Formula	Space group	Case	lab value	Functional	Remark	Result
InGaAl2N4	P3m1, #156	2 + 2 superlattice	-	DFT-PBEsol	-	density 5.144 g/cm³; mean distance to the nearest neighbour 1.929 Å; lattice constant a 3.223 Å; lattice constant c 21.14 Å; mean distance from Ga to its 4 nearest neighbours 1.964 Å; mean distance from In to its 4 nearest neighbours 2.100 Å
V2GaN	P6_3/mmc, #194	-	-	DFT-PBE	-	density of states within about 0.4 eV of the Fermi level 0.758 states/eV per atom
Ni4Co	I4/m, #87	-	-	SevenNet-l3i5 (machine-learned potential)	-	elastic constant C44 139.3 GPa; highest zone-centre vibration of the computed cell 284.1 cm⁻¹; Poisson's ratio (Hill average) 0.309; longitudinal speed of sound in a polycrystal 6.240 km/s; transverse speed of sound in a polycrystal 3.279 km/s; elastic Debye temperature 493.5 K
Al3PSbAs	Pmm2, #25	1 + 1 superlattice	-	DFT (LDA)	-	electron effective mass 0.23 m_e
AlGaNAs	Pmm2, #25	-	-	DFT-PBEsol	-	density of states within about 0.4 eV of the Fermi level 0.163 states/eV per atom
AlAs	P6_3mc, #186	-	AlAs (F-43m): volume 22.67 Å³/atom (diffraction)	MACE-MPA-0 (machine-learned potential)	-	volume 18.5 Å³/atom
Li4TeSeO6	P1, #1	1 + 1 superlattice	-	DFT-PBE	doubtful: it includes the strain energy of another functional's geometry	formation energy -1.46 eV/atom
PbGeSn2S2Se2	P4/mmm, #123	1 + 1 superlattice	-	DFT (LDA)	-	volume 23.7 Å³/atom
ZrAsBr	-	2D sheet, two layers, turned 180°, As over As	-	PBE+D3(BJ)	doubtful	ionization potential 4.49 eV
VTe2	-	2D sheet	-	DFT-HSE06	-	ionization potential 5.23 eV
La2SbF2Cl	P4mm	-	-	DFT-PBE	-	volume 22.6 Å³/atom
InGaTe2	-	2D sheet, two layers, turned 180°, Te over Te	-	PBE+D3(BJ)	-	lattice constant a 4.174 Å; mean distance to the nearest neighbour 2.690 Å; height between the outermost atoms 14.72 Å; spacing of the two layers' centres 9.387 Å
1T-SnSe2	-	-	band gap 1.03 eV	DFT (LDA)	-	calculated band gap 0.18 eV
Sb2FeGaO6	R3, #146	-	-	DFT-PBE	not the ground state	magnetic moment 0.50 μB/atom
Sc2ZrAs2SeS	Pmmm, #47	1 + 1 superlattice	-	DFT-PBEsol	-	calculated band gap 0.00 eV
GaSe	-	2D sheet, two layers, turned 180°, Se over Se	-	revPBE+D3(BJ)	-	binding energy of the two layers 0.303 J/m²
Ti2AlC MAX phase	P63/mmc	-	-	PET-OMAD-S (machine-learned potential)	-	volume 13.6 Å³/atom
BiSbSe2Te	-	2D sheet	-	DFT (LDA)	-	electron affinity 4.83 eV
NbWRe	Cmmm, #65	1 + 1 superlattice	-	DFT (LDA)	-	density of states within about 0.4 eV of the Fermi level 0.580 states/eV per atom
SnMgGe2N4	Cm, #8	-	-	GLLB-SC	-	calculated band gap 2.51 eV
PdPtAu2	P-6m2, #187	2 + 2 superlattice	-	DFT-PBEsol	-	volume 15.9 Å³/atom
HfTiGe2Si2	F222	1 + 1 superlattice	-	revPBE	-	volume 16.5 Å³/atom
Zn2SnSiO6	R3	-	-	DFT-PBEsol	-	volume 9.9 Å³/atom
AlGaP2	P-4m2, #115	3 + 3 superlattice	-	revPBE	-	hole mass (harmonic mean over directions) 0.291 m_e